With r²SCAN, we obtain for Y3IrCuNiAl3 (P-6) a lattice parameter a of 7.040 Å, a lattice parameter c of 3.974 Å, a mass per unit volume of 6.446 g/cm3 and a ⟨d_NN⟩ of 2.718 Å.
Calculations on Fe8Co3Pt2Ni3 (Amm2) (+0.8% biaxial strain in the (100) plane) with GGA-PBEsol yield a lattice parameter a of 2.572 Å, a lattice constant b of 5.170 Å, a lattice parameter c of 28.01 Å, a mass per unit volume of 10.61 g/cm3, a ⟨d_NN⟩ of 2.502 Å and a smallest first-neighbour distance of cobalt of 2.449 Å.
With HSE, we obtain for chalcopyrite CuBSe2 (I-42d, #122) ((001) biaxial strain, ε = -1.5%) a lattice parameter a of 5.242 Å, a lattice parameter c of 9.727 Å, a mass per unit volume of 5.772 g/cm3, a ⟨d_NN⟩ of 2.150 Å, a smallest first-neighbour distance of selenium of 2.073 Å and a d_max from Se to its first coordination shell of 2.073 Å.
Calculations on C7H5P (Pc, #7) (+1% uniaxial deformation along [010]) with HSE06+D3 yield a lattice parameter a of 4.019 Å, a lattice constant b of 5.826 Å, a lattice parameter c of 13.92 Å, a mass per unit volume of 1.229 g/cm3, a ⟨d_NN⟩ of 1.164 Å and a smallest first-neighbour distance of phosphorus of 1.715 Å.
Calculations on rhombohedral graphite (carbon) (-1% uniaxial deformation along [0001]) with r2SCAN+rVV10 yield a lattice parameter a of 2.457 Å, a lattice parameter c of 9.925 Å, a mass per unit volume of 2.306 g/cm3, a ⟨d_NN⟩ of 1.419 Å, a smallest first-neighbour distance of carbon of 1.419 Å and a d_max from C to its first coordination shell of 1.419 Å. When unstrained C (lonsdaleite (hexagonal diamond), P63/mmc) is measured, the density is 3.51 g/cm³ (calculated density). When unstrained C (rhombohedral graphite, R-3m) is measured, a = 2.456, c = 10.044 Å.
Calculations on niobium diphosphide (C2/m, #12) with r²SCAN yield a lattice parameter a of 8.868 Å, a lattice constant b of 3.293 Å, a lattice parameter c of 7.562 Å, a mass per unit volume of 5.327 g/cm3, a ⟨d_NN⟩ of 2.462 Å and a lattice angle β of the conventional cell of 119.0 degrees. Experimentally, NbP2 (C2/m) has a density of 5.392 g/cm³ (X-ray).
With r²SCAN, we obtain for ordered Mo0.5W0.5O3 (P4mm, #99) (-0.8% uniaxial deformation along [110]) a lattice parameter a of 5.273 Å, a lattice parameter c of 4.032 Å, a mass per unit volume of 5.566 g/cm3, a ⟨d_NN⟩ of 1.807 Å, a smallest first-neighbour distance of molybdenum of 1.706 Å and a d_max from Mo to its first coordination shell of 1.899 Å.
With HSE, we obtain for Zn2HgS2Te (I-4m2, #119) (at 1.5 GPa) a lattice parameter a of 4.091 Å, a lattice parameter c of 17.35 Å, a mass per unit volume of 5.980 g/cm3, a ⟨d_NN⟩ of 2.445 Å, a smallest first-neighbour distance of zinc of 2.382 Å and a d_max from Zn to its first coordination shell of 2.596 Å.
With r2SCAN+rVV10, we obtain for SnY4S7 (P-3m1, #164) a lattice parameter a of 4.018 Å, a lattice parameter c of 21.66 Å, a mass per unit volume of 3.831 g/cm3, a ⟨d_NN⟩ of 2.715 Å, a smallest first-neighbour distance of sulfur of 2.618 Å and a d_max from S to its first coordination shell of 2.925 Å.
Calculations on MnFeCo3Ni3 (P4mm, #99) with GGA-PBEsol yield a lattice parameter a of 3.485 Å, a lattice parameter c of 6.957 Å, a mass per unit volume of 9.112 g/cm3, a ⟨d_NN⟩ of 2.447 Å, a smallest first-neighbour distance of manganese of 2.460 Å and a d_max from Mn to its first coordination shell of 2.478 Å.
With r2SCAN+D3(BJ), we obtain for ordered GaTe0.5Se0.5 (P-6m2, #187) a lattice parameter a of 3.921 Å, a lattice parameter c of 16.49 Å, a mass per unit volume of 5.233 g/cm3 and a ⟨d_NN⟩ of 2.495 Å.
With GGA-PBEsol, we obtain for AgIn3P2Te2 (P-4m2) a lattice parameter a of 4.297 Å, a lattice parameter c of 12.49 Å, a mass per unit volume of 5.541 g/cm3 and a ⟨d_NN⟩ of 2.623 Å.
With r2SCAN+D3(BJ), we obtain for NbW3S5Te3 (P3m1, #156) ((0001) biaxial strain, ε = +3%) a lattice parameter a of 3.435 Å, a lattice parameter c of 25.63 Å, a mass per unit volume of 7.530 g/cm3, a ⟨d_NN⟩ of 2.528 Å, a smallest first-neighbour distance of tungsten of 2.441 Å and a d_max from W to its first coordination shell of 2.727 Å.
With r2SCAN+D3(BJ), we obtain for C18H14N2S4 (P21/c, #14) ((100) biaxial strain, ε = -0.5%) a lattice parameter a of 8.453 Å, a lattice constant b of 12.74 Å, a lattice parameter c of 7.889 Å, a mass per unit volume of 1.551 g/cm3, a ⟨d_NN⟩ of 1.250 Å and a smallest first-neighbour distance of sulfur of 1.720 Å. In the lab, C18H14N2S4 (P21/c) shows a = 8.506, b = 13.054, c = 7.966 Å (295 K, X-ray diffraction, on the paper's own axes).
Calculations on carbon dioxide (Pa-3, #205) (at 2 GPa) with HSE06+D3 yield a lattice parameter a of 5.377 Å, a mass per unit volume of 1.880 g/cm3, a ⟨d_NN⟩ of 1.160 Å, a smallest first-neighbour distance of carbon of 1.160 Å and a d_max from C to its first coordination shell of 1.160 Å. In the lab, CO2 (C2 type, Pa-3) at ambient pressure shows a = 5.63 Å. In the lab, CO2 (dry ice, Pa-3) at ambient pressure shows a density of 1560 kg/m³.
Calculations on Cr3Ir (Pm-3n, #223) with r²SCAN yield a lattice parameter a of 4.605 Å, a mass per unit volume of 11.84 g/cm3, a ⟨d_NN⟩ of 2.371 Å, a smallest first-neighbour distance of iridium of 2.574 Å and a d_max from Ir to its first coordination shell of 2.574 Å. Experiment gives Cr3Ir (Pm-3n) a = 4.685 Å (A15).